Crystal	Symmetry	Case	Functional	Remark	Result	measured
PtHf₂N₂Br₄	#12	-	HSE	-	theoretical band gap 2.5 eV	-
PbO (lead monoxide)	#11	-	r²SCAN+rVV10	without LO-TO splitting	highest zone-center phonon frequency 456 cm⁻¹	-
Li₅Sr₄Ta₇O₂₄	#146	-	HSE	-	theoretical least direct gap 4.87 eV	-
SrCaTl₁₄	#123	-	PBEsol, Reuss's bound at 300 K	-	Reuss bulk modulus at 300 K by PBEsol 31.2 GPa	-
LaAlH₆	#166	temperature: 300, doping: 19	r²SCAN's bands with HSE06's correction to the gap (with spin-orbit coupling)	-	theoretical band gap with spin-orbit coupling, negative for an overlap 3.38 eV	-
Si₁₇N₂₁	#12	-	r²SCAN	-	density-of-states mass of the electrons 1.09 mₑ; electron mass in the lightest direction 0.46 mₑ; electrons' distance to the next band at their edge 0.03 eV; density-of-states mass of the holes 1.77 mₑ; hole mass in the lightest direction 0.31 mₑ; holes' distance to the next band at their edge 0.47 eV	-
CaPdCuAl₃	#187	nonmagnetic calculation	r²SCAN+rVV10	-	density 4.66 g/cm³; cohesive energy 4.22 eV/atom; states at Fermi level 0.386 per eV per atom	-
BaMnAsF	P4/nmm	-	r²SCAN+rVV10	-	theoretical band gap 1.3 eV	-
YRhGa₂	#63	-	r²SCAN+rVV10, from the Fermi surface	-	mean plasma frequency 4.72 eV	-
RhTaO₄	#113	-	r²SCAN+rVV10	-	formation energy -2.2 eV per atom	-
BaSr	#221	-	r²SCAN	-	volume 61 Å³ per atom	-
Li₆V₉O₈(PO₄)₄	#164	-	r²SCAN+U	-	theoretical band gap 0.3 eV	-
Cr₂Fe₃B₄	#71	-	r²SCAN	-	largest atomic moment 2.45 μB; magnetisation 1.42 T; size of the spin polarisation at Fermi level 1 %; lead of parallel spins over the best other order 6 meV per magnetic atom	-
Cs₂PdI₃Cl₃	#160	-	r²SCAN+rVV10	-	density 4.53 g/cm³; energy above competing phases 45 meV/atom; cohesive energy 2.80 eV/atom	-
BaB₂O₃F₂	#157	temperature: 300	Boltzmann equation in PET-OMat (on a structure that the potential relaxed and DFT didn't)	-	free path beyond which half of the heat is carried at 300 K by the Boltzmann equation in a learned potential 9.7 nm	-
RbSeO2F	Cmc21	-	r²SCAN	-	net magnetic moment 0.0 μB per atom	-
LiAlSnSe₄	#82	-	r²SCAN+rVV10	-	volume 26 Å³ per atom	-
BiScKr2F6	Fm-3m	-	r²SCAN, of the electrons alone, at long wavelengths	-	refractive index 1.680; birefringence 0.000	-
anatase-type iridium dioxide	-	-	isotropic Eliashberg theory in PBEsol	-	superconducting temperature by isotropic Eliashberg theory 0.3 K	-
Na₂Zn₂O₃	#14	-	r²SCAN	-	net magnetic moment 0.0 μB per atom	-
SrZn	#194	-	r²SCAN, from the optical spectrum	-	plasma energy of the free electrons 3.00 eV	-
SrIn8	I4/mmm	-	r²SCAN	-	width of the hyperbolic range of photon energy 0.00 eV; chroma C* 1; lightness L* 93; redness a* -1; yellowness b* 0.00; least plasma energy over polarisations 5.05 eV	-
wurtzite magnesium selenide	-	-	r²SCAN+rVV10	-	formation energy -1.5 eV per atom	MgSe (Fm-3m): formation enthalpy = -293 kJ/mol (powder, tabulated experimental enthalpy)
Ca₂AuIn	#225	wavelength: 633, thickness: 10	PBE, for the best-conducting or the mean polarisation	-	energy of the lowest plasmon for the best-conducting or the mean polarisation 10.12 eV	-
RbAgCrO4	Cmcm	-	the Bethe-Salpeter equation (on r²SCAN's bands)	-	binding energy of the lowest singlet exciton by the Bethe-Salpeter equation 0.807 eV; height of the first bright exciton above the lowest singlet 0.000 meV; separation of the lowest singlet from the first that isn't dark 0.000 meV; total oscillator strength of the first bright exciton 0.13 per nm³; best-polarised oscillator strength of the first bright exciton 0.4 per nm³; height of the lowest singlet exciton above the lowest triplet 238.5 meV	-
Hf₄Ti₂C	#164	-	r²SCAN	-	theoretical band gap 0.0 eV	-
Rb₃Zr₄Se₈	#160	-	r²SCAN+rVV10	-	volume 28 Å³ per atom	-
BeO	P42/mnm	temperature: 300, bands: hse06, carriers: holes, doping: 19	strained cells' levels (r²SCAN, without spin-orbit coupling)	-	holes' deformation potential 1.4 eV	-
YB3O6	Ibam	-	r²SCAN+rVV10	-	lowest optical vibration 45 cm⁻¹; highest vibration at Γ, with the longitudinal shift 1555 cm⁻¹; total width of the hyperbolic ranges 754 cm⁻¹; lowest polar vibration 163 cm⁻¹	-
RbLaPdO₃	#12	-	HSE	-	theoretical least direct gap 2.55 eV	-
MgPd₅Al₃Si	#160	-	r²SCAN	-	volume 14 Å³ per atom	-
La₂O(IO₃)(IO₄)	#29	-	r²SCAN	-	electronic permittivity 4.27	-